Calculated properties

We ran r2SCAN meta-GGA on Na3Ba3As2Bi (P-62m) (at 1.5 GPa) and found that its electron effective mass m* is 0.30 m₀.

When TaPt3S3Se5 (P3m1) is calculated with r2SCAN+D3(BJ) (remark: without LO-TO splitting), the top zone-centre optical mode is 330 cm-1.

When SrHOCl (C2/m) is calculated with DFT (PBEsol), the volume is 18 Å³ per atom.

When bromosilane (SiH3Br) (Cmc21) is calculated with DFT-LDA, the volume is 15 Å³ per atom.

We ran HSE06 hybrid DFT on intermetallic Cd6LaSc (P4/mmm) and found that its theoretical bandgap is 0.0 eV.

We ran PET-OMat-S+D3(BJ) (machine-learned potential) on Ga2O3 (Pnma) and found that its volume is 12 Å³ per atom. Experiment gives Ga2O3 (C2/m) a volume of 10.44 Å³/atom (273 K, diffraction).

We ran SevenNet-0 (machine-learned potential) on Ti3WCu3 (R3m) (remark: doubtful: it relaxed to a cell whose proportions differ from the given one's by over 8%) and found that its second-order elastic constant C44 is 25.34 GPa, its Poisson's ratio (Hill) is 0.415, its polycrystalline longitudinal elastic wave velocity vl is 4.551 km/s, its isotropic aggregate VS is 1.730 km/s and its ΘD (elastic) is 237.5 K.

When the niobium tungsten hafnium oxide Nb2WHfO8 (Cmmm) (on the lattice of Nb2WTiO8) is calculated with r2SCAN+D3(BJ), the theoretical bandgap is 0.0 eV.